WMoSSe3 (P3m1)
functional: DFT-LDA
theoretical E_g^dir: 1.278 eV

AlBN2 (Pmmn), external pressure of 6 GPa
functional: DFT-LDA
theoretical E_g^dir: 3.772 eV

HfZrGe2O8 (I-4), +1.5% (100) biaxial strain
functional: r²SCAN
theoretical E_g^dir: 4.790 eV

AlIn2Ga3As6 (P31m)
functional: HSE
theoretical E_g^dir: 0.922 eV

magnesite (MgCO3)
functional: PBE0@PBE
theoretical E_g^dir: 8.422 eV

Zr3Si3N8 (R3), ε_biax = +2.4% in the (0001) plane, all other strains zero
functional: GGA-PBEsol
theoretical E_g^dir: 2.349 eV

rock-salt CsF (Fm-3m), +4.5% biaxial strain in the (001) plane, other dimensions held
functional: HSE06@PBE
theoretical E_g^dir: 7.433 eV

Zn2SeTe (P3m1)
functional: PBEsol+D3
theoretical E_g^dir: 0.606 eV
observed: ZnSe0.5Te0.5 (alloy, F-43m): band gap 2.3 eV

ScInO3 (R-3)
functional: mBJ
theoretical E_g^dir: 5.244 eV

SnSe2, sheet, on the lattice of SnS2
functional: HSE
theoretical E_g^dir: 1.780 eV

SeICl (R-3)
functional: PBE0@PBE
theoretical E_g^dir: 2.371 eV

wurtzite BN, +1% uniaxial strain parallel to [1-100]
functional: GW (G₀W₀@PBE)
theoretical E_g^dir: 10.28 eV
observed: BN (hexagonal (layered), P63/mmc): smallest direct gap 6.42 eV (film, 300 K, photocurrent excitation spectroscopy)